Within r2SCAN+rVV10, rhombohedral Sb3AsTe3 (R3m) is found to have a V/N of 30.5 Å3/atom. alpha-gallium fluoride was studied in r2SCAN+U, where its V/N equals 11.5 Å3/atom. Experiment gives it a volume of 11.77 Å³/atom (293 K, diffraction). KTlSn2S6 (P1) was studied in r2SCAN+rVV10, where its V/N equals 27.6 Å3/atom. monoclinic K3Cu3MnF12 (C2/c) was studied in HSE06, where its V/N equals 14.1 Å3/atom. Within r2SCAN, Fe3V3O8 (R-3m) is found to have a V/N of 10.5 Å3/atom. Within HSE06+D3, orthorhombic NaSbS2 (sodium antimony disulfide) (Pna21) is found to have a V/N of 22.8 Å3/atom. In the lab, NaSbS2 (P-1) shows a volume of 23.95 Å³/atom (diffraction). UCo4B4 (P42/nmc) (no spin) was studied in r2SCAN, where its V/N equals 9.5 Å3/atom. In the lab, UCo4B4 (P42/nmc) shows a volume of 10.16 Å³/atom (diffraction). orthorhombic LiMg5NiMnO8 (Immm) was studied in r2SCAN+rVV10, where its V/N equals 9.1 Å3/atom. Within r2SCAN, YTi3Fe6Co2 (P3m1) is found to have a V/N of 14.0 Å3/atom. rhombohedral Hf2MoRe3 (R-3m) was studied in r2SCAN, where its V/N equals 17.3 Å3/atom. cubic Sm3AgC (Pm-3m) was studied in r2SCAN, where its V/N equals 25.2 Å3/atom. monoclinic K3CoF6 (potassium hexafluorocobaltate(III)) (P21/c) (spin polarization neglected) was studied in r2SCAN+U, where its V/N equals 15.6 Å3/atom. Within r2SCAN, Li2MnAgP2 (I-42d) is found to have a V/N of 16.4 Å3/atom. Within r2SCAN+rVV10, RaThBr6 (C2/c) is found to have a V/N of 37.4 Å3/atom. Within PBE, L10 MnPd (P4/mmm) is found to have a V/N of 14.6 Å3/atom. Experimentally, MnPd (P4/mmm) has a volume of 14.84 Å³/atom (diffraction). Within r2SCAN, Sr2CoSbO6 (P4/m) is found to have a V/N of 12.4 Å3/atom. hexagonal ZnBe2N2 (P63mc) was studied in r2SCAN, where its V/N equals 8.2 Å3/atom. Within r2SCAN, cubic Ba3WO6 (tribarium tungstate) (Fm-3m) is found to have a V/N of 17.3 Å3/atom. Within r2SCAN+rVV10, orthorhombic CsAgCdS2 (Cmme) is found to have a V/N of 27.6 Å3/atom. tetragonal YRhPtSi2 (P4/nmm) was studied in r2SCAN, where its V/N equals 16.7 Å3/atom. rhombohedral Ac2FeCrO6 (R-3) was studied in r2SCANh, where its V/N equals 12.4 Å3/atom. Zn(OH)2 (R-3m) was studied in r2SCAN+rVV10, where its V/N equals 8.2 Å3/atom. In the lab, Zn(OH)2 (P212121) shows a volume of 10.69 Å³/atom (diffraction). Within r2SCAN, LiBe2BC2 (I4/mmm) is found to have a V/N of 8.3 Å3/atom. tetragonal BaSeS2 (P-421m) was studied in PBE, where its V/N equals 26.2 Å3/atom.